Simulation summary

| Crystal | Space group | System | expt. | Method | Result |
|---|---|---|---|---|---|
| titanium cobalt nickel silicide Ti<sub>3</sub>Co<sub>2</sub>NiSi<sub>3</sub> | Amm2 | - | - | PBEsol | lattice constant a 3.668 Å; lattice constant b 10.32 Å; lattice constant c 6.007 Å; density 5.904 g/cm³; mean distance to the nearest neighbour 2.391 Å; shortest distance from Ti to its first shell of neighbours 2.545 Å |
| tetragonal perovskite PbTiO<sub>3</sub> | - | +1% isotropic strain within the (001) plane | unstrained PbTiO3 (perovskite, P4mm): density 8.014 g/cm³ (from unit-cell volume); unstrained PbTiO3 (tetragonal, P4mm): a = 3.902, c = 4.147 Å | PBEsol | lattice constant a 3.914 Å; lattice constant c 4.105 Å; density 8.003 g/cm³; mean distance to the nearest neighbour 2.007 Å; shortest distance from O to its first shell of neighbours 1.781 Å; longest distance from O to its first shell of neighbours 1.981 Å |
| wurtzite GeC | P6<sub>3</sub>mc | at 1.5 GPa | - | PBEsol | lattice constant a 3.209 Å; lattice constant c 5.281 Å; density 5.969 g/cm³; mean distance to the nearest neighbour 1.967 Å; shortest distance from C to its first shell of neighbours 1.967 Å; longest distance from C to its first shell of neighbours 1.979 Å |
| In<sub>2</sub>GaAs<sub>2</sub>Sb | Imm2 | +0.75% isotropic strain within the (001) plane | - | PBE | lattice constant a 4.404 Å; lattice constant b 4.427 Å; lattice constant c 18.47 Å; density 5.266 g/cm³; mean distance to the nearest neighbour 2.651 Å; shortest distance from As to its first shell of neighbours 2.579 Å |
| titanium niobium carbide TiNbC | P3m1 | - | - | PBE | lattice constant a 3.087 Å; lattice constant c 4.941 Å; density 6.222 g/cm³; mean distance to the nearest neighbour 2.153 Å; shortest distance from C to its first shell of neighbours 2.137 Å; longest distance from C to its first shell of neighbours 2.186 Å |
| SnSiO<sub>4</sub> | C2 | -1% strain applied along the [100] axis | - | PBE | lattice constant a 5.266 Å; lattice constant b 9.452 Å; lattice constant c 9.000 Å; density 3.126 g/cm³; mean distance to the nearest neighbour 1.708 Å; shortest distance from Si to its first shell of neighbours 1.622 Å |
| Ti<sub>3</sub>W<sub>4</sub> intermetallic | Fmmm | -1.6% strain applied along the [001] axis | - | PBE | lattice constant a 3.185 Å; lattice constant b 4.575 Å; lattice constant c 31.30 Å; density 12.80 g/cm³; mean distance to the nearest neighbour 2.712 Å; shortest distance from Ti to its first shell of neighbours 2.712 Å |
| Ba3ZrTi2O9 | Pmm2 | +1% uniaxial strain along [001] | - | PBEsol | lattice constant a 4.046 Å; lattice constant b 12.00 Å; lattice constant c 4.169 Å; density 6.096 g/cm³; mean distance to the nearest neighbour 2.112 Å; shortest distance from Ti to its first shell of neighbours 1.822 Å |
| chromium nickel phosphide Cr<sub>4</sub>NiP | P4/mcc | - | - | PBE | lattice constant a 5.457 Å; lattice constant c 4.633 Å |
| cadmium manganese telluride CdMn<sub>3</sub>Te<sub>4</sub> | R3m | +1.6% isotropic strain within the (0001) plane | - | PBE | lattice constant a 4.635 Å; lattice constant c 43.72 Å; density 4.825 g/cm³; mean distance to the nearest neighbour 2.773 Å; shortest distance from Cd to its first shell of neighbours 2.862 Å; longest distance from Cd to its first shell of neighbours 2.870 Å |
| CuC<sub>2</sub>N<sub>2</sub>S<sub>2</sub> | P-1 | - | a = 3.916, b = 5.656, c = 6.068 Å (triclinic chain structure, 295 K, synchrotron powder XRD, on the paper's own axes), density 2.356 g/cm³ | PBE+D3(BJ) | lattice constant a 3.819 Å; lattice constant b 5.530 Å; lattice constant c 5.987 Å; density 2.545 g/cm³; mean distance to the nearest neighbour 1.408 Å |
| TaNi<sub>2</sub> intermetallic | I4/mmm | at 5 GPa | TaNi2 (I4/mmm) at ambient pressure: a = 3.16, c = 7.95 Å (diffraction) | PBEsol | lattice constant a 3.112 Å; lattice constant c 7.749 Å; density 13.20 g/cm³; mean distance to the nearest neighbour 2.550 Å; shortest distance from Ta to its first shell of neighbours 2.554 Å; longest distance from Ta to its first shell of neighbours 2.579 Å |
| Cd<sub>5</sub>S<sub>2</sub>SeTe<sub>2</sub> | R3m | - | - | PBEsol | lattice constant a 4.344 Å; lattice constant c 53.34 Å; density 5.488 g/cm³; mean distance to the nearest neighbour 2.624 Å; shortest distance from Cd to its first shell of neighbours 2.530 Å; longest distance from Cd to its first shell of neighbours 2.810 Å |
| SnPbGe<sub>2</sub>Se<sub>4</sub> | Pm | +1.5% isotropic strain within the (001) plane | - | rVV10 | lattice constant a 4.591 Å; lattice constant b 4.211 Å; lattice constant c 11.57 Å; density 5.841 g/cm³; mean distance to the nearest neighbour 2.728 Å; shortest distance from Se to its first shell of neighbours 2.581 Å |
| MnFeP<sub>2</sub>S<sub>6</sub> | C2 | - | - | rev-vdW-DF2 | lattice constant a 5.905 Å; lattice constant b 10.22 Å; lattice constant c 6.598 Å; density 3.194 g/cm³; mean distance to the nearest neighbour 2.140 Å; β of the conventional cell 107.5 ° |
| strontium manganese cobalt oxide Sr<sub>2</sub>MnCoO<sub>6</sub> | P4/mmm | -2% strain applied along the [110] axis | - | PBEsol | lattice constant a 5.348 Å; lattice constant c 3.750 Å; density 5.965 g/cm³; mean distance to the nearest neighbour 2.028 Å; shortest distance from Co to its first shell of neighbours 1.872 Å; longest distance from Co to its first shell of neighbours 1.936 Å |